1. omega-phase Ti: PET-OMAD-S (machine-learned potential) bulk modulus 102 GPa [experimental value: bulk modulus = 111 GPa (polycrystal, resonant ultrasound)]
2. Cd₃SSe₂ (space group I4̄m2): PBEsol bulk modulus 55 GPa
3. Zn₃SeTe₂ (space group C222₁): Stillinger-Weber (force field) bulk modulus 69 GPa
4. TiInN2 (space group C2/m): MACE-MPA-0 (machine-learned potential) bulk modulus 187 GPa